First-principles data

PtGe (platinum monogermanide) [P213] / WC (remark: doubtful: it includes the strain energy of another functional's geometry) / formation energy: -0.30 eV per atom; vs measured: PtGe (Pnma): formation enthalpy = -90.79 kJ/mol (direct synthesis calorimetry)
Y2CuS4 [I4/mmm] / MACE-MPA-0 (machine-learned potential) / formation energy: -1.29 eV per atom